DFT results

PBEsol gives InAg₉AuSb (space group Pm) a DOS near EF (about ±0.4 eV) of 0.265 states/eV per atom.
In experiments on unstrained ZrO2 (P21/c), the volume is 11.70 Å³/atom (diffraction). rigid-ion Morse (force field) predicts that baddeleyite (zirconia) (ε_biax = +2.25% in the (001) plane) has an average volume per atom of 12.1 Å³ per atom.
HSE06@PBE gives Rb2KAsF6 (space group Fm-3m) a calculated E_gap of 5.95 eV.
LDA predicts that K2NiF4-type HfSr₂O₄ has an average volume per atom of 14.6 Å³ per atom.
SCAN predicts that InAu (space group Pm3̄m) has an average volume per atom of 20.1 Å³ per atom.
PET-MAD-S 1.6+D3(BJ) (machine-learned potential) gives TiZr₂HfO₈ (space group Cmm2) (ε_biax = +1.6% in the (001) plane) an E(ε) − E(0) of 6.771 meV/atom and a mean biaxial stress (tension positive) of 5.485 GPa.
r2SCAN predicts that B82 InNi₂ (at p = 8 GPa) has a ΔV/V of -4.497 %.
SevenNet-l3i5 (machine-learned potential) predicts that NbSi₅C₅Sn (space group Pm) has an E_form of 0.12 eV/atom.
LDA predicts that SnSi₃ (space group P3m1) (remark: without LO-TO splitting) has a highest Γ-point phonon frequency of 464 cm-1.
r2SCAN gives PdSr₂O₃ (space group Immm) (ε_biax = -1.5% in the (100) plane) an E(ε) − E(0) of 7.180 meV/atom and a mean biaxial stress (tension positive) of -4.961 GPa.
r2SCAN predicts that HgZnCd₄Te₆ (space group Pm) has an a-axis lattice constant of 7.947 Å, a lattice constant b of 4.581 Å, a unit-cell edge length c of 11.24 Å, a D_calc of 6.009 g/cm^3, an average nearest-neighbour interatomic distance of 2.776 Å and a ∠(a, c) of the conventional cell of 90.07 deg.
PBE+U gives GdMg₈Li₄ (space group C2/m) a magnetization M of 0.00 Bohr magnetons per atom.
As measured, LaMnO3 (orthorhombic, Pnma) at ambient pressure has an ordered moment of 3.7 μB (for Mn, 4.2 K). PBE gives cubic perovskite lanthanum manganite (at p = 9 GPa) a DOS near EF (about ±0.2 eV) of 0.233 states/eV per atom, a spin polarisation near the Fermi level of -27.43 % and a largest single-site spin moment (m_max) of 2.856 μB.
rev-vdW-DF2 predicts that Sn₂Ni₂La (space group I4/mmm) has an average volume per atom of 20.8 Å³ per atom.
MACE-MPA-0 (machine-learned potential) gives NiFeB₂ (space group Amm2) (under uniaxial strain of -2% in the [010] direction) an E(ε) − E(0) of 2.014 meV/atom and a uniaxial stress σ (positive in tension) of -4.182 GPa.
PBE predicts that PbSrF₄ (space group R3̄m) has a direction-averaged hole mass mh (harmonic mean) of 5.491 m_0.
LDA predicts that a sheet of Bi3AsSeSTe4 (on the lattice of Bi3SbSeSTe4) (remark: doubtful) has a valence band maximum below the vacuum level of 5.45 eV.
RPBE gives IrMo₂HfO₈ (space group C2/m) a magnetization M of 0.25 Bohr magnetons per atom.
PBEsol gives CoRhLu₂C₂ (space group Pmmm) (ε_biax = +1.5% in the (100) plane) a largest Lu–ligand distance in the first coordination shell of 2.493 Å and a lattice strain perpendicular to the (100) planes of -0.509 %.
LAK predicts that ZnCd₅SSe₅ (space group Cm) has an average electron effective mass of 0.13 m_0.
LDA gives Mo₃VC₂ (space group Pc) (ε_biax = -2% in the (001) plane) a calculated E_gap of 0.00 eV.
PBE gives AlIn₃O₆ (space group R3) an average electron effective mass of 0.21 m_0.
r2SCAN+rVV10 gives Hf2NbTiO8 (space group P-42m) (remark: doubtful: the run may have ended in a false, metastable or unconverged electronic or spin state) a DOS near EF (about ±0.4 eV) of 0.327 states/eV per atom and a largest single-site spin moment (m_max) of 0.000 μB.
LAK gives Ti₂HfSi₃ (space group Cmmm) a DOS near EF (about ±0.2 eV) of 0.475 states/eV per atom.